Simulation summary

hybrid DFT (HSE06) run on Fe3Al2Ge (P63/mmc) (remark: doubtful: it includes the strain energy of another functional's geometry) finished: energy of formation = -0.06 eV/atom
DFT (PBEsol) run on Hf-Co-In compound HfCoIn5 (P4/mmm, #123), neutral Co-site vacancy, 28 atoms/cell finished: density of states within about 0.4 eV of the Fermi level = 0.488 states/eV per atom
DFT (r2SCAN) run on Y-Ru-Ga compound Y3Ru3Ga8 (C2/m, #12), Pt dopant on a Ru site (4-fold site), 1/6 substitution finished: density of states within about 0.4 eV of the Fermi level = 0.463 states/eV per atom
DFT (PBEsol) run on Ti2Al3 (P4/m) finished: bulk modulus = 116 GPa
DFT (r2SCAN) run on rhombohedral Bi (R-3m), Cd substituting for Bi, 1 in 32 (remark: doubtful) finished: substitution energy = 0.79 eV
DFT (PBEsol) run on Mg-Sc-In compound MgSc3In (Cmcm, #63), (001)-oriented surface, 4.6 Å slab finished: density of states within about 0.2 eV of the Fermi level = 1.564 states/eV per atom
BEEF-vdW run on Ca-Pd-Bi compound Ca6PdBi2 (P-62m, #189), (10-10)-oriented surface, 14.5 Å slab (remark: doubtful: it includes the strain energy of another functional's geometry) finished: surface energy = 0.51 J/m2
hybrid DFT (HSE06) run on VIr3 (P63/mmc) finished: density of states within about 0.2 eV of the Fermi level = 0.279 states/eV per atom
DFT (PBEsol) run on HfRh6Si4 (hafnium rhodium silicide) (P-6m2, #187), Ir dopant on a Rh site (5-fold site), 1/18 substitution finished: density of states within about 0.4 eV of the Fermi level = 0.402 states/eV per atom
rVV10 run on TaV3Te8 (tantalum vanadium telluride) (P-6m2, #187), Sb dopant on a Te site (site 4 of 4), 1/24 substitution finished: density of states within about 0.4 eV of the Fermi level = 0.688 states/eV per atom, spin polarisation near the Fermi level = -3.61 %, largest spin moment on one atom = 1.100 μB
DFT (r2SCAN) run on Co3CuAl2 (P4mm) finished: lattice constant a = 2.863 Å, lattice constant c = 8.537 Å, density = 6.986 g/cm³, mean distance to the nearest neighbour = 2.436 Å, shortest distance between two atoms = 2.391 Å
rev-vdW-DF2 run on ScCr2Te4 (scandium chromium telluride) (C2/m, #12), (001)-oriented surface, 18.4 Å slab finished: density of states within about 0.2 eV of the Fermi level = 0.596 states/eV per atom, spin polarisation near the Fermi level = 48.36 %, largest spin moment on one atom = 3.423 μB
DFT (PBEsol) run on W5NbTa2Ge2Si14 (Amm2, #38), dopants on nearby sites finished: density of states within about 0.4 eV of the Fermi level = 0.236 states/eV per atom, interaction energy of the pair (negative for attraction) = 0.019 eV
HSEsol run on Ba-Sr-Pd compound Ba2Sr3Pd (Immm, #71), (100)-oriented surface, 4.4 Å slab (remark: doubtful: it includes the strain energy of another functional's geometry) finished: surface energy = 0.48 J/m2
BEEF-vdW run on NbTiCAs (P-3m1, #164), neutral C-on-Ti antisite defect, 32 atoms/cell finished: density of states within about 0.4 eV of the Fermi level = 0.415 states/eV per atom
SevenNet-0 (machine-learned potential) run on MoRh4Pt4 (I4/mmm), (110) surface, 11.5 Å film finished: surface energy = 1.81 J/m2
DFT (r2SCAN) run on HgAg2GeS3Se (Cm, #8), Ga dopant on a Hg site, 1/4 substitution (remark: doubtful) finished: substitution energy = -0.39 eV
optB86b-vdW run on Mo-Cu compound MoCu (P4/mmm, #123), (110)-oriented surface, 3.6 Å slab finished: work function = 4.50 eV
GFN1-xTB (tight binding) run on NbMoWSe6 (niobium molybdenum tungsten selenide) (Cm, #8) finished: density of states within about 0.4 eV of the Fermi level = 0.581 states/eV per atom, energy of mixing from NbMo2Se6 and NbW2Se6 in the Cm structure = -0.647 meV/atom
DFT (PBEsol) run on RbAgInCl6 (rubidium silver indium chloride) (C2, #5), neutral In self-interstitial, 27 atoms/cell finished: largest shift of a host atom = 4.204 Å
DFT (r2SCAN) run on CuO (copper oxide) (I4/m, #87), neutral Cu-site vacancy, 32 atoms/cell finished: density of states within about 0.4 eV of the Fermi level = 0.501 states/eV per atom
DFT (PBEsol) run on VO2 (vanadium oxide) (P-1, #2), (010)-oriented surface, 5.0 Å slab finished: theoretical band gap = 0.00 eV; vs expt.: bulk VO2 (P-1): band gap = 0.6 eV (infrared micro-reflectance and micro-ellipsometry)
DFT (PBEsol) run on Y2Ti2O5S2 (I4/mmm) finished: volume = 14.5 Å³/atom
rev-vdW-DF2 run on Y5P4Sb(11-20) surface (R-3m, #166), 4.0 Å slab finished: electron affinity = 3.62 eV
PET-OMAD-S (machine-learned potential) run on SnGe4SSe4 (R3m, #160) (remark: without LO-TO splitting) finished: top optical phonon = 240 cm-1
MACE-MPA-0 (machine-learned potential) run on V16SiC4 (C2/m), neutral V vacancy (site 3 of 6), 42-atom cell, from the pure elements finished: defect formation energy = 1.77 eV
DFT (r2SCAN) run on GeSi4C5 (C2), neutral C-on-Si antisite (3-fold site), 40-atom cell finished: mean outward shift of the defect site's first shell of neighbours = -0.198 Å, largest shift of a host atom = 0.243 Å
hybrid DFT (HSE06) run on MgPb3S3Se (P1), neutral Pb vacancy (site 1 of 3), 32-atom cell, from the pure elements (remark: doubtful: it includes the strain energy of another functional's geometry) finished: defect formation energy = 2.58 eV
DFT (r2SCAN) run on BaAu2ZnIn (I-4m2), (100) surface, 4.5 Å film finished: surface energy = 0.73 J/m2
DFT (PBEsol) run on HfTaC2 (hafnium tantalum carbide) (P4/nmm, #129) finished: density of states within about 0.2 eV of the Fermi level = 0.267 states/eV per atom, shear modulus (Hill average) = 216.9 GPa, Young's modulus (Hill average) = 522.6 GPa, elastic constant C11 = 563.9 GPa, elastic constant C12 = 202.3 GPa, elastic constant C13 = 112.1 GPa; vs expt.: HfTaC2 (alloy, Fm-3m): Young's modulus = 549 GPa (95.7% dense)
vdW-DF2 run on TiVO4 (titanium vanadium oxide) (Pmma, #51) finished: density of states within about 0.4 eV of the Fermi level = 0.402 states/eV per atom, spin polarisation near the Fermi level = 82.93 %, largest spin moment on one atom = 0.961 μB
hybrid DFT (HSE06) run on SnGe (tin germanide) (P63/mmc, #194) (remark: doubtful: it includes the strain energy of another functional's geometry) finished: energy of formation = 0.04 eV/atom